MACE-MPA-0 (machine-learned potential) gives a neutral niobium-on-molybdenum antisite in MoNbS2Se2 [P-6m2] (24-atom cell, from the pure elements) (remark: doubtful: it includes the strain energy of another functional's geometry) a formation energy E_f of -0.37 eV. PET-OMat-S (machine-learned potential) predicts that HfZr2Ni3Al3 [Amm2] has a Hill-averaged shear modulus G_H of 58.37 GPa, a modulus of elasticity (Hill average) of 152.7 GPa, a ν_VRH of 0.308, a polycrystalline longitudinal elastic wave velocity v_l of 5.413 km s⁻¹, a speed of sound (shear waves, polycrystal) of 2.851 km s⁻¹ and a Debye temperature (elastic) of 377.6 K. DFT (PBEsol) gives HfNi2Si2 [I4/mmm] a density of states within about 0.2 eV of the Fermi energy of 0.514 states/eV per atom. DFT (PBEsol) gives W2CaBaO8 [I-4] (remark: doubtful) a conduction-band effective mass of 2.11 m₀. HSE06 hybrid DFT predicts that a sheet of InGaS2 [P3m1] (1 layer) has a calculated energy gap of 2.99 eV. PET-OMat-S (machine-learned potential) predicts that K [Im-3m] has an atomic volume of 72.9 Å3/atom. When it is measured, the volume is 72.23 Å³/atom (78 K, diffraction). PET-MAD-S 1.6 (machine-learned potential) predicts that CdMgF4 [Cmmm] has a ΔE_f of -3.14 eV/atom. PBE+D3(BJ) gives the (001) surface of CrB-type CaSi [Cmcm] (7.7 Å film) a work function Φ of 3.34 eV.